Au in Fm-3m, #225, +1.6% (001) biaxial strain, out-of-plane dimension fixed
functional: DFT-LDA
computed band-gap energy: 0.0 eV
lab value: unstrained Au (Fm-3m): band gap = 0 eV (a metal, no gap)

ordered Mg₀.₃₇₅Zn₀.₆₂₅O in P3m1, #156, +3% axial strain in the [1-100] direction
functional: DFT (PBE)
average electron effective mass: 0.25 m₀

SnMg₄S₃Te₂ in I4mm, #107
functional: DFT-LDA
formation energy from the elements: -1.0 eV per atom

V₂Hf₃S₂Se₈ in P3m1, #156
functional: vdW-DF-cx
remark: doubtful: it includes the strain energy of another functional's geometry
formation energy from the elements: -1.2 eV per atom